DFT results

Cs$_2$PbZnBr$_6$ (cesium lead zinc bromide) (No. 87) by HSE06@PBE => computed band gap 2.7 eV
VNi$_3$Te$_8$ (vanadium nickel telluride), 2D sheet by DFT-LDA (remark: not the ground state) => computed band gap 0.0 eV
4H-CSi by HSE => computed band gap 3.2 eV; vs measured: band gap = 3.25 eV (4H, 300 K)
ordered In$_{0.875}$Al$_{0.125}$As (No. 25) by GGA-PBE => computed band gap 0.0 eV
LaAlO$_3$ (lanthanum aluminum oxide) (No. 156) by GW (G0W0 from PBE) => computed band gap 3.5 eV; vs measured: LaAlO3 (perovskite): band gap = 5.6 eV (d-state bandgap)
Au$_3$BrCl$_2$IRb (No. 123) by WC => computed band gap 0.0 eV
AlBN$_4$Sc$_2$ (No. 6) by r²SCAN => computed band gap 0.6 eV
KZnLaH$_6$ (potassium zinc lanthanum hydride) (No. 156), applied [0001]–[1$\bar{1}$00] shear of +4.5% by r2SCAN+D3(BJ)-ATM => computed band gap 1.9 eV
TaNbAl6 (Cmmm) by LAK => computed band gap 0.0 eV
ordered Cd$_{0.5}$Zn$_{0.5}$O (No. 156), -0.5% (0001) biaxial strain by GGA-PBEsol => computed band gap 0.0 eV
Ta$_2$CoNiSi$_2$ (tantalum cobalt nickel silicide) (No. 160), applied [11$\bar{2}$0]–[1$\bar{1}$00] shear of +3.38% by GGA-PBE => computed band gap 0.0 eV
K$_2$NaCl$_3$ (potassium sodium chloride) (No. 164) by HSE06@PBE => computed band gap 6.4 eV
CSi3O8 (P3m1) by HSE06@PBE => computed band gap 7.1 eV
AsNa$_3$S$_4$ (No. 114), +1.2% (100) biaxial strain by PBE+D3(BJ) => computed band gap 1.2 eV
GaSc2N3 (P3m1) by GW (G0W0 from PBE) => computed band gap 3.2 eV
SiGe5N8 (Pm) by mBJ => computed band gap 4.0 eV
In$_2$GaP$_3$ (indium gallium phosphide) (No. 44), uniaxial strain ε = +0.75% along [100] by PBE+D3 => computed band gap 0.7 eV
CuTaS$_3$ (copper tantalum sulfide) (No. 62), +2.4% (001) biaxial strain by PBE0 => computed band gap 2.0 eV; vs measured: unstrained CuTaS3 (Pnma): band gap = 1.24 eV (photoluminescence)
K2Mg2SbBi (P4mm) by GW (G0W0 from PBE) => computed band gap 1.1 eV
GeIn$_2$O$_7$Si (No. 8), (100) plane strained biaxially by +1.6%, remaining dimensions unchanged by HSE06@PBE => computed band gap 4.0 eV
InGaPAs (P3m1), +2.4% biaxial strain in the (0001) plane, other dimensions held by HSE => computed band gap 0.5 eV
SrTiO$_3$ (strontium titanium oxide) (No. 99), at a pressure of 5 GPa by r2SCANh => computed band gap 3.1 eV; vs measured: SrTiO3 (cubic perovskite, Pm-3m) at ambient pressure: band gap = 3.2 eV
BrCa$_2$P (No. 187) by revTPSS => computed band gap 1.5 eV
ordered SbTe$_{0.5}$Se$_{0.5}$ (No. 156) by optB88-vdW (remark: doubtful: the gap is so narrow that the bands may be crossed or inverted) => computed band gap 0.1 eV